Simulation summary

In the lab, unstrained Cu2HgGeS4 (high-temperature orthorhombic, Pmn21) shows a band gap of 1.6 eV. With hybrid DFT (HSE06), we obtain for stannite Cu₂HgGeS₄ (-2.25% uniaxial strain along [110]) a theoretical smallest direct gap of 1.238 eV, an energy relative to the unstrained structure of 2.880 meV atom⁻¹ and a σ_uniaxial (tensile > 0) of -2.018 GPa. Calculations on Nb4InC2P (P-6m2) with TM yield an average volume per atom of 14.5 A^3/atom. Measurements on SiO2 (C2221) find a volume of 15.08 Å³/atom (diffraction). With DFT (LDA), we obtain for orthorhombic tridymite (SiO2) (C2221) an average volume per atom of 13.0 A^3/atom. Calculations on ScSnTe (P4/nmm) (at 1 GPa) with r2SCAN+SOC yield an average volume per atom of 24.9 A^3/atom. With DFT-PBEsol, we obtain for ZnHg2TeSSe (P21) a G_H of 17.74 GPa, a Hill Young's modulus E_H of 47.94 GPa, a ν_VRH of 0.351, a longitudinal wave velocity of the polycrystalline aggregate of 3.271 km s⁻¹, a polycrystalline shear wave velocity of 1.565 km s⁻¹ and a Debye temperature from elastic constants of 174.8 K. With DFT-PBEsol, we obtain for monoclinic AuTe₂S (Cm) (remark: doubtful) an electron-phonon coupling constant λ of 0.718. With HSE06+D3(BJ), we obtain for triclinic HfZrTiTe₃S₃ (P1) an energy relative to the composition-weighted average of HfZrTiS₆ and HfZrTiTe₆ in their P312 forms of 25.98 meV atom⁻¹. Calculations on rhombohedral Ca₂AlBiO₆ (calcium aluminum bismuth oxide) (R3) with DFT (r2SCAN) (remark: doubtful) yield a m_h* (harmonic average over directions) of 2.985 mₑ. Calculations on Cr3Si-type Ta₃Pt with r2SCAN-L yield an E_form of -0.38 eV/atom. With HSE12s+SOC, we obtain for tetragonal ordered WGe₀.₂₅Si₁.₇₅ (P4mm) an average volume per atom of 13.5 A^3/atom. With TM, we obtain for hexagonal Fe-Pb compound FePb (P6/mmm) a net spin moment of 1.18 μB/atom. With hybrid DFT (HSE06), we obtain for InAl4N2As3 (I-4m2) a lowest zone-center optical phonon frequency (negative if imaginary) of 49.93 cm^-1. With PET-OMat-S (machine-learned potential), we obtain for monoclinic CuB₂O₄ (C2/c) (remark: not the ground state; without LO-TO splitting) a top zone-centre optical mode of 1087 cm^-1. Calculations on Rh3IrAl4 (P4/mmm) with LAK yield a N(E) within ~0.2 eV of E_F of 0.257 states/eV per atom. Calculations on orthorhombic Cd₂SrS₃ (cadmium strontium sulfide) (Immm) with DD-PBE0 yield a theoretical band gap of 2.14 eV. Calculations on tetragonal ordered Hf₀.₅Ti₀.₅Ru (P4/mmm) (on the lattice of HfRu2In) with DFT (r2SCAN) yield a resistivity ρ at 300 K of 7.6 uOhm cm.